Calculated properties

LiPd2Sn [Fm-3m] by rev-vdW-DF2 => average volume per atom 16.3 A^3/atom [expt.: volume = 15.36 Å³/atom (diffraction)]
monoclinic Al4CN3Ti8 [P2/m], biaxially strained by +3% in the (001) plane by PET-OMAD-S (machine-learned potential) => average volume per atom 13.6 A^3/atom